Calculated properties

MnInV2O8 in #12 by PBE -> mh* (harmonic average over directions) 1.631 m_e, highest spin moment of any atom 3.687 Bohr magnetons
SbVO4 in P4/nbm by PBEsol -> D_calc 5.638 g/cc, average nearest-neighbour interatomic distance 1.850 Å, unit-cell parameter a 5.400 Å, c 4.782 Å, average bond length from Sb to its 8 closest atoms 2.356 Å [expt.: SbVO4 (P42/mnm): density = 5980 kg/m³]
Ba2TiNbS6 in #164 by MACE-MPA-0 (machine-learned potential) -> mean atomic volume 23.7 A^3/atom
AuCuSn2(11-20) surface in #187, 4.3 Å film by PBEsol -> vacuum work function 4.35 eV
CoPdNi2 in C2/m, (010) surface, 3.9 Å film by PBE -> surface energy 1.97 J/m2
AgCuNiSn in #216 by PBE -> mean atomic volume 15.4 A^3/atom
Hf3ZrN4 in R-3m, (11-20) surface, 8.0 Å film by PBE -> vacuum work function 3.60 eV
Cu3Au-type Ni3Mn(111) surface, 4.0 Å film by PBEsol -> surface energy 2.36 J/m2
Si3CGe2(100) surface in #119, 9.1 Å film by PBE -> vacuum work function 4.71 eV
Ag3PO4 in P-43n by PBEsol (remark: doubtful: the gap is so narrow that the bands may be crossed or inverted) -> theoretical E_gap 0.10 eV
GeBi2Sb2Te7 in #156, substitutional Cl impurity at the Te site (Cl_Te) (site 2 of 7), 1 in 21 by MACE-MPA-0 (machine-learned potential) (remark: doubtful: it includes the strain energy of another functional's geometry) -> ΔE_sub -0.68 eV
MnP-type ZrTe in Pnma by PET-OMat-S (machine-learned potential) -> mean atomic volume 24.7 A^3/atom [expt.: volume = 24.20 Å³/atom (293 K, diffraction)]
Cd6S5Se in P3m1, As substituting for S (site 5 of 5), 20% As by r2SCAN+D3(BJ) (remark: doubtful) -> total magnetization of the cell 0.306 Bohr magnetons, highest spin moment of any atom 0.135 Bohr magnetons
anti-CdI2-type dititanium monoxide by PBE -> unit-cell parameter a 2.979 Å, c 4.804 Å, D_calc 5.024 g/cc, average nearest-neighbour interatomic distance 2.143 Å, minimum distance between any two atoms 2.143 Å [expt.: a = 2.959, c = 4.845 Å (hexagonal), density = 5 g/cm³ (hexagonal, X-ray density)]
zinc-blende AlP in F-43m, (110) surface, 13.5 Å film by HSE03 -> theoretical lowest direct band-gap energy E_dir 1.956 eV [expt.: bulk AlP (zincblende, F-43m): smallest direct gap = 3.62 eV (298 K)]
MgInAlO4 in R3m, (11-20) surface, 8.3 Å film by SevenNet-l3i5 (machine-learned potential) -> surface energy 1.14 J/m2
hafnium pentatelluride (HfTe5) in #63, neutral Hf vacancy defect (v_Hf), 36-atom cell by r2SCAN+D3(BJ) -> mean radial displacement of the defect's first coordination shell (positive outward) -0.146 Å, maximum displacement of a host atom from its unrelaxed position 0.657 Å
Cs2BrI(110) surface in #123, 15.5 Å film by PBE -> valence band maximum below the vacuum level 5.04 eV
YB2C2 in C2/m, neutral Y vacancy, 30-atom cell by r2SCAN -> mean radial displacement of the defect's first coordination shell (positive outward) 0.018 Å, maximum displacement of a host atom from its unrelaxed position 0.088 Å
Cd3MgSe4 in #166, neutral Se vacancy defect (v_Se) (next to 6 Cd), 32-atom cell by r2SCAN -> mean radial displacement of the defect's first coordination shell (positive outward) 0.080 Å, maximum displacement of a host atom from its unrelaxed position 0.081 Å
InAl3O6 in R3, neutral In interstitial, 40-atom cell, from the pure elements by PBE -> energy of formation 9.94 eV
SnSi3 in #5, neutral Sn vacancy defect (v_Sn), 32-atom cell by r2SCAN -> mean radial displacement of the defect's first coordination shell (positive outward) -0.727 Å, maximum displacement of a host atom from its unrelaxed position 1.875 Å
CuBiOTe(100) surface in #129, 6.0 Å film by PBE+D3 -> surface energy 0.67 J/m2
Sn5PbCd2Se2Te6 in #69 by optB88-vdW -> theoretical E_gap 0.00 eV
LiInOTe in #25 by PBEsol -> electronic density of states near the Fermi level (within about 0.4 eV) 0.196 states/eV per atom
Ir2NbVO8 in #47, substitutional N impurity at the O site (N_O) (next to 1 Ir and 2 Nb), 1 in 16 by PBEsol -> electronic density of states near the Fermi level (within about 0.4 eV) 0.453 states/eV per atom, spin polarization near EF 25.33 %, total magnetization of the cell 1.398 Bohr magnetons, highest spin moment of any atom 0.664 Bohr magnetons
GeSi2N4(010) surface in #11, 7.4 Å film by PBE -> CBM depth below vacuum 4.65 eV
NiPt in #166 by MEAM (force field) -> mean atomic volume 13.2 A^3/atom
CeTe3 in Cmcm, sheet, 1 layer by rev-vdW-DF2 -> average nearest-neighbour interatomic distance 3.182 Å, thickness between the outermost atoms 9.046 Å, unit-cell parameter a 4.407 Å
zinc-blende cadmium(II) telluride(110) surface in #216, 11.7 Å film by PBEsol+D3(BJ) -> valence band maximum below the vacuum level 5.31 eV [expt.: ionisation energy = 5.78 eV ((110) face)]
L12 AuCu3 in #221 by LDA -> electronic density of states near the Fermi level (within about 0.2 eV) 0.279 states/eV per atom
Ge5S2Te3 in #8 by HSE06@PBE -> theoretical E_gap 0.72 eV